At the PBE+D3(BJ) level, ordered In₀.₂₅Ga₀.₇₅Se₀.₅S₀.₅ [P3m1] (at 1.5 gigapascals) shows a volumetric strain of -4.255 %. According to DFT-PBEsol, zirconium diphosphide (ZrP₂) [Pnma] (uniaxial [010] strain of -1%) (remark: doubtful: the average over energy may be far from the value at the Fermi level itself, and can even change the other way) has a DOS within ~0.4 eV of EF of 0.184 states/eV per atom. According to WC, AuSn₃ [I4/mmm] (remark: doubtful) has a ⟨vF⟩ of 10.11 10⁵ m/s. At the rev-vdW-DF2 level, orthorhombic silicon(IV) selenide (remark: without LO-TO splitting) shows a highest optical phonon frequency at Γ of 484 cm^-1. Experimentally, it has a highest zone-centre phonon of 515 cm⁻¹ (bulk chain structure of edge-sharing tetrahedra, Raman). According to DFT-PBEsol, Au₃Ag₃Sn₂ [P6̄m2] (keeping the Au₃Cu₃Sn₂ lattice) has a DOS within ~0.2 eV of EF of 0.241 states/eV per atom. According to DFT (r2SCAN), TiSnNbTe₆ [Cm] (remark: doubtful: it includes the strain energy of another functional's geometry) has a formation energy of -0.45 eV atom⁻¹. At the PBE+D3(BJ) level, HfSSe [P3̄m1] shows a formation energy of -1.51 eV atom⁻¹. According to r2SCAN+rVV10, ordered Mo₀.₇₅W₀.₂₅Te₂ [Imm2] ((010)-plane biaxial strain: +2%) has an electron band mass of 0.71 m_e. According to SevenNet-l3i5 (machine-learned potential), ordered Hf₀.₅Zr₀.₅MnSi [P6̄2m] (remark: without LO-TO splitting) has a highest optical phonon frequency at Γ of 384 cm^-1. At the DFT-PBEsol level, Rb₄GeS₄ [P4̄3m] ((001)-plane biaxial strain: -4.5%) shows an energy relative to the unstrained structure of 17.51 meV per atom and a mean biaxial stress (tension positive) of -2.178 GPa. At the PW91 level, germanium(IV) oxide (GeO₂) [I4₁/amd] shows a volume per atom of 10.9 Å3/atom. In experiments on GeO2 (P42/mnm), the volume is 9.23 Å³/atom (diffraction). According to PW91, LuIn₂Ga [P4/mmm] has a computed VBM–CBM gap of 0.00 eV. At the SevenNet-0 (machine-learned potential) level, YZnGaO₄ [R3m] (remark: without LO-TO splitting) shows a highest optical phonon frequency at Γ of 635 cm^-1. At the DFT-PBEsol level, Na₂HCl [R3̄m] (-2.4% biaxial strain in (0001), no Poisson relaxation) shows an average nearest-neighbor distance ⟨dNN⟩ of 2.542 Å, a distance from hydrogen to the closest atom in its first coordination shell of 2.487 Å and a distance from H to its farthest first-shell neighbor of 2.487 Å. At the DFT-PBEsol level, Li₃Ti₈O₁₆ [P4̄m2] (uniaxial [001] strain of +3%) shows a mean transverse normal strain of -0.966 %. According to DFT-PBEsol, ordered Zr₀.₂₅Ti₀.₇₅GeSi [C2] (uniaxial [001] strain of -0.5%) has a volume per atom of 15.2 Å3/atom. At the r2SCAN+rVV10 level, CdZn₂STe₂ [Cm] (remark: doubtful) shows a mh* (harmonic average over directions) of 0.262 m_e. At the PBE0 level, AuAsSSe [R3m] (at 3 gigapascals) shows a computed VBM–CBM gap of 1.52 eV. According to DFT-PBE, V3Sb [Pm-3n] (on the lattice of Ta3Sb) has a computed VBM–CBM gap of 0.00 eV. Measurements on unstrained V3Sb (phase not stated) find a band gap of 0 eV (a metal, no gap). According to PBE+D3(BJ), TaWAs₂Cl₂ [P6̄m2] (at 2 gigapascals) has a DOS within ~0.2 eV of EF of 0.518 states/eV per atom. According to PBE+D3(BJ), AuAgZn₂ [Fm3̄m] has a DOS within ~0.2 eV of EF of 0.236 states/eV per atom and a ⟨vF⟩ of 14.32 10⁵ m/s. At the DFT-PBE level, CoPdSi₂ [P2₁] shows an average distance from the Pd site to its 13 nearest neighbors of 2.680 Å. According to DFT-PBE, BaAlSiH [P3m1] (+1% biaxial strain in the (0001) plane) (remark: doubtful) has a ⟨ε∞⟩ of 14.51 and a directionally averaged long-wavelength refractive index of 3.809. At the DFT-PBE level, Re2SSe3 [P3m1] (remark: doubtful: it includes the strain energy of another functional's geometry) shows a formation energy of -0.11 eV atom⁻¹.